GAM run on In₃Ga₄Sb₃As₄ [#160], at 4.5 GPa finished: cell volume per atom = 27.8 Å3/atom
DFT (LDA) run on CeAu₂Si₂ [#139] finished: cell volume per atom = 18.2 Å3/atom [lab value: volume 18.89 Å³/atom (diffraction)]
rev-vdW-DF2 run on ordered Mo₀.₇₅W₀.₂₅Te₂ [#44], +1.5% biaxial strain in the (010) plane finished: cell volume per atom = 25.9 Å3/atom
DFT-PBEsol run on Ba₃Ga₄Ge₂ [#12], +1.5% biaxial strain in the (001) plane finished: cell volume per atom = 28.1 Å3/atom
DFT-r2SCAN run on SrNbNO2 [P4/mmm] finished: cell volume per atom = 13.2 Å3/atom
DFT-r2SCAN run on Li₄NiN₂ [#71] (remark: not the ground state) finished: cell volume per atom = 12.3 Å3/atom
DFT-PBEsol run on LuScCu₂Si₂ [#187] finished: cell volume per atom = 16.2 Å3/atom
DFT-r2SCAN run on ScGa₃C₃ [#194] finished: cell volume per atom = 12.1 Å3/atom
DFT-PBEsol run on Be2Zn2S3Se [P3m1] finished: cell volume per atom = 17.4 Å3/atom
r2SCAN+D3(BJ) run on Mo3NbW2Ag2 [Pmm2], at 3 GPa finished: cell volume per atom = 16.0 Å3/atom
GAM run on Cu3AsCl3 [Pm] finished: cell volume per atom = 23.7 Å3/atom
DFT-PBEsol run on Sc₃Zn₄Si₄ [#71], -2.4% uniaxial strain along [010] finished: cell volume per atom = 15.8 Å3/atom
DFT-PBEsol run on VPt₂Al₄ [#166], +2% uniaxial strain along [1-100] (remark: not the ground state) finished: cell volume per atom = 15.4 Å3/atom
DFT-HSE06 run on Fe₃Sn [#194], -0.5% biaxial strain in the (10-10) plane (remark: doubtful) finished: cell volume per atom = 14.7 Å3/atom [lab value: unstrained Fe3Sn (P63/mmc): volume 13.98 Å³/atom (diffraction)]
HSE06+D3(BJ) run on C₁₆H₆N₄O₄ [#4], at 6 GPa (remark: doubtful: the cell isn't fully relaxed) finished: cell volume per atom = 8.7 Å3/atom [lab value: C16H6N4O4 (P21) at ambient pressure: volume 10.83 Å³/atom (100 K, diffraction)]
DFT-PBEsol run on WGe₂ (tungsten digermanide) [#139], +3.6% biaxial strain in the (001) plane finished: cell volume per atom = 15.8 Å3/atom